crystal; space group; case; lab value; theory; remark; result
Cr5B3; I4/mcm; -; formation enthalpy -248.9 kJ/mol (tetragonal, 298 K); revTPSS; -; formation energy -0.46 eV per atom
magnetoplumbite-type strontium ferrite; -; -; SrFe12O19 (hexagonal M-type hexaferrite, P63/mmc): highest zone-centre phonon 734 cm⁻¹ (film, 300 K, Raman); PBE+U; without LO-TO splitting; highest zone-center phonon 676 cm⁻¹
Ag₈Se₆Sn; Pmn2₁, #31; -; band gap 0.82 eV; B3LYP; it relaxed far from the starting structure; theoretical least direct gap 1.17 eV
Au₂Y; I4/mmm, #139; -; formation enthalpy -253.8 kJ/mol (high-temperature direct synthesis calorimetry); BEEF-vdW; -; formation energy -0.85 eV per atom
Ni3Ti-type Pd₃Ti; -; -; Pd3Ti (Pm-3m): volume 13.94 Å³/atom (diffraction); MACE-MPA-0 (a learned potential that was trained on PBE), at its own relaxed structure and not DFT's; -; volume 15.2 Å³ per atom
AgRb₂S₄V; Fddd, #70; on the r2SCAN+rVV10 structure; -; PBEsol with ACBN0's U's; -; theoretical band gap 1.58 eV
CoPt₃; Pm3̄m, #221; -; ordered moment 1.64 μB (for Co, polarized neutron diffraction), ordered moment 0.26 μB (L1_2 ordered, for Pt, bulk, chemically ordered, polarized neutron scattering); r2SCAN0; -; "spin moment of Co 2.58 μB; spin moment of Pt 0.46 μB"
KCN; Pmmn; -; -; MACE-MPA-0 (a learned potential that was trained on PBE), at its own relaxed structure and not DFT's; -; volume 23.1 Å³ per atom
NiSi₃Y; Cmmm, #65; -; a = 3.93, b = 21.021, c = 3.96 Å (single crystal, single-crystal X-ray diffraction, on the paper's own axes); GGA-PBEsol; -; "lattice constant a 3.899 Å; lattice constant b 20.873 Å; lattice constant c 3.917 Å"
rock-salt LaN; Fm-3m; -; volume 18.62 Å³/atom (diffraction); revTPSS; -; volume 18.5 Å³ per atom
Cs₂In₂O₁₆Te₆; P1̄, #2; on the r2SCAN structure; -; PBE0; -; theoretical band gap 5.10 eV
Pt₃Ta; P2₁/m, #11; -; -; GGA-PBE; -; "lattice constant a 4.928 Å; lattice constant b 5.601 Å; lattice constant c 9.387 Å; cell angle β 100.61 degrees"
delafossite CuFeO2; R-3m; -; ordered moment 4.4 μB (delafosite, for Fe); BEEF-vdW; -; spin moment of Fe 3.70 μB
Se₅SnSr₂; P2₁2₁2, #18; on the r2SCAN+rVV10 structure; -; B3LYP; -; theoretical least direct gap 2.15 eV
barium manganese fluoride (BaMnF₄); Cmc2₁, #36; -; -; vdW-DF3-opt2; in its own antiferromagnetic order; magnetic moment 0.00 μB per atom
sodium sulphite (Na₂SO₃); P3̄, #147; -; a = 5.459, c = 6.179 Å (single crystal, X-ray diffraction); vdW-DF-cx; -; "lattice constant a 5.502 Å; lattice constant c 6.119 Å"
santarosaite (copper metaborate); -; -; -; r2SCANh; -; formation energy -2.15 eV per atom
orthorhombic dicobalt silicide; -; -; formation enthalpy -115 kJ/mol (298 K); OFR2; -; formation energy -0.42 eV per atom
D022 VNi3; I4/mmm; -; -; r2SCANh; -; magnetic moment 0.00 μB per atom
spinel mercury chromium sulfide; -; -; -; PBE+U; -; volume 20.1 Å³ per atom
Sr4V2O4(Se2O5)(SeO3)4; Fdd2; -; volume 14.90 Å³/atom (296 K, diffraction); B3LYP; -; volume 16.2 Å³ per atom
hcp osmium; -; -; bulk modulus 412 GPa; LAK; -; bulk modulus 403 GPa
pentaniobium trisilicide (Nb₅Si₃); I4/mcm, #140; -; formation enthalpy -108 kcal/mol (298 K); AM05; -; formation energy -0.77 eV per atom
ottemannite tin sesquisulfide; -; -; a = 8.878, b = 3.751, c = 14.02 Å (diffraction, on the paper's own axes); rVV10; -; "lattice constant a 9.025 Å; lattice constant b 3.856 Å; lattice constant c 14.077 Å"
Co₂O₅Sr₂; Ima2, #46; -; volume 13.36 Å³/atom (diffraction); B3LYP; -; volume 13.9 Å³ per atom
CsCl-type cesium iodide; -; -; formation enthalpy -337 kJ/mol, or -1.75 eV/atom (298 K); MACE-MPA-0 (a learned potential that was trained on PBE), at its own relaxed structure and not DFT's; -; formation energy -1.52 eV per atom
B20 AlPt; P2₁3, #198; -; formation enthalpy -47.95 kcal/mol, or -1.04 eV/atom (298 K); r²SCAN; -; formation energy -1.11 eV per atom
n = 2 Ruddlesden–Popper O₇Sr₃Ti₂; -; -; volume 12.92 Å³/atom (diffraction); PBE+D3; -; volume 12.9 Å³ per atom
orthorhombic lithium tetrahydroborate; -; -; -; r2SCAN+rVV10; -; theoretical band gap 7.45 eV
EuGe₃Ir; I4mm, #107; -; saturation moment per atom 1.4 μB (single crystal, in a saturating field, high-field magnetization); vdW-DF2; in its own antiferromagnetic order; magnetic moment 0.00 μB per atom
CdCsSe₃Y; Cmcm, #63; -; -; vdW-DF-cx; -; formation energy -1.41 eV per atom
Cs₂P₂Se₆Sn; P2₁/c, #14; -; -; vdW-DF2; -; "lattice constant a 10.479 Å; lattice constant b 13.068 Å; lattice constant c 11.858 Å; cell angle β 93.83 degrees"